First-principles data

formula, space group, case, theory, remark, result, measured
ordered Mg1.5Zn0.5SnO3, P4mm, pressure: 1.5 GPa, HSE06+D3, -, computed electronic band gap 2.41 eV, -
Na2ScInCl6, R3, under uniaxial strain of +0.75% in the [1-100] direction, PBEsol, doubtful, directional harmonic mean hole mass ⟨1/m_h*⟩⁻¹ 7.212 m_0, -
ordered YP0.2As0.8, Immm, (001)-plane biaxial strain: +2.4%, r2SCAN, -, distance from phosphorus to the furthest atom in its first coordination sphere 2.968 Å; lattice strain Δd/d_0 of the (001) planes -1.332 %, -
Mn4FeRu3Ni4Ga4, P-43m, -, HSE06, -, computed electronic band gap 0.00 eV, -
Nb3SnS5Se3, P3m1, pressure: 2 GPa, r2SCAN+rVV10, -, dilatation ΔV/V -4.514 %, -
TaW7, Immm, -, HISS, -, computed electronic band gap 0.00 eV, -
Mg2HfIn, P4/mmm, -, HSE06, -, softest optical mode frequency at q = 0 (negative if unstable) 116.7 cm⁻¹, -
SmFe2C2, I4/mmm, -, optB86b-vdW+U+SOC, -, density of electronic states g(E) within roughly 0.2 eV on either side of the Fermi level 0.911 states/eV per atom; maximum atom-resolved spin moment 5.219 μB; largest magnitude of the atomic orbital moment μ_L 1.559 μB, -
ordered MoSSe0.5Te0.5, P3m1, "biaxially strained by -3% in the (0001) plane, cell otherwise fixed", rev-vdW-DF2, -, directional harmonic mean hole mass ⟨1/m_h*⟩⁻¹ 1.476 m_0; energy relative to the unstrained structure 28.52 meV per atom; avg. in-plane stress (+ = tension) -7.872 GPa, -
NiRu, Pm-3m, -, HSE06, doubtful: it includes the strain energy of another functional's geometry, ΔH_f 0.38 eV per atom, -
SbBSe, R-3m, -, HSEsol, -, density of electronic states g(E) within roughly 0.2 eV on either side of the Fermi level 0.106 states/eV per atom, -
elemental chlorine, I4/mmm, -, rev-vdW-DF2, -, mass density 2.618 g cm⁻³; mean distance to the closest neighbouring atom 2.612 Å; a 2.612 Å; mean bond length between the Cl site and its 4 nearest neighbours 2.612 Å, "Cl2 (solid, Cmce): density = 2.03 g/cm³ (solid state)"
Zn2Hg2SSe3, P-421m, -, LDA, -, volume per atom 23.9 Å3/atom, -
CdSnS, Cmcm, at 1 GPa, r2SCAN+rVV10, -, a 3.998 Å; b-axis length 12.50 Å; c-axis length 5.677 Å; mass density 6.160 g cm⁻³; mean distance to the closest neighbouring atom 2.753 Å; mean bond length between the Cd site and its 2 nearest neighbours 2.839 Å, -
ordered RaSrSi0.5Ge0.5, P-4m2, -, r2SCAN, doubtful: the gap is so narrow that the bands may be inverted, m_e* 0.20 m_0, -
C4H6N6S3, C2/c, -, r2SCAN+rVV10, -, directional harmonic mean hole mass ⟨1/m_h*⟩⁻¹ 2.183 m_0, -
SnPt3Te8, P-3m1, -1% biaxial strain in the (0001) plane, LDA, -, density of electronic states g(E) within roughly 0.4 eV on either side of the Fermi level 0.418 states/eV per atom, -
RhZn2Ga, P21/m, -, PET-MAD-S 1.6 (machine-learned potential), -, isotropic shear modulus μ (Hill approximation) 52.58 GPa; VRH Young's modulus 138.1 GPa; isotropic Poisson ratio (VRH) 0.314; longitudinal acoustic velocity (polycrystalline average) 4.633 km/s; isotropic aggregate V_S 2.415 km/s; Θ_D (elastic) 334.0 K, -
NiMn2NbO6, P1, -, r2SCAN+rVV10, -, directional harmonic mean hole mass ⟨1/m_h*⟩⁻¹ 3.193 m_0; maximum atom-resolved spin moment 4.165 μB, -
NbCo5PtAl, Amm2, -, LDA, doubtful: it includes the strain energy of another functional's geometry, ΔH_f -0.23 eV per atom, -
ZrWSnS6, P3m1, -, rev-vdW-DF2, -, volume per atom 20.9 Å3/atom, -
HfRu2Cu, P4/mmm, -, LDA, -, density of electronic states g(E) within roughly 0.2 eV on either side of the Fermi level 1.111 states/eV per atom; average electron speed at the Fermi level 3.435 10⁵ m/s, -
Cu2Te2Se, C2/m, -, r2SCAN, -, ΔH_f -0.01 eV per atom, -
SrIrNi, Imma, under uniaxial strain of -1.6% in the [100] direction, r2SCAN, -, density of electronic states g(E) within roughly 0.2 eV on either side of the Fermi level 0.636 states/eV per atom; energy relative to the unstrained structure 1.895 meV per atom; uniaxial normal stress (compression negative) -2.488 GPa, -
SnPbSeTe, P4/nmm, (001)-plane biaxial strain: +0.75%, r2SCAN+rVV10, -, energy relative to the unstrained structure 1.384 meV per atom; avg. in-plane stress (+ = tension) 0.985 GPa, -
InMnAu2, Fm-3m, -, PBEsol, without LO-TO splitting, highest Γ-point phonon frequency 145 cm⁻¹, -
HfTiMn3Ge4, Fmm2, -, PBEsol, -, density of electronic states g(E) within roughly 0.2 eV on either side of the Fermi level 0.485 states/eV per atom; spin polarization near E_F 7.25 %; maximum atom-resolved spin moment 1.961 μB, -
LaSn2BiO6, R-3, -, PET-OMat-S (machine-learned potential), -, volume per atom 17.6 Å3/atom, -
Fe2Pt, P-3m1, -, PET-OMat-S (machine-learned potential), -, volume per atom 13.5 Å3/atom, -
Co4PtNi4, I4/mmm, -, SevenNet-l3i5 (machine-learned potential), -, volume per atom 11.4 Å3/atom, -
lithium aluminum diselenide, I-42d, -, HSE06, -, computed electronic band gap 3.99 eV, "LiAlSe2 (Pna21): band gap = 3.6 eV (powder, optical band gap)"
ScGaInYN4, Pm, -, PET-OMat-S (machine-learned potential), -, bulk modulus B 122 GPa, -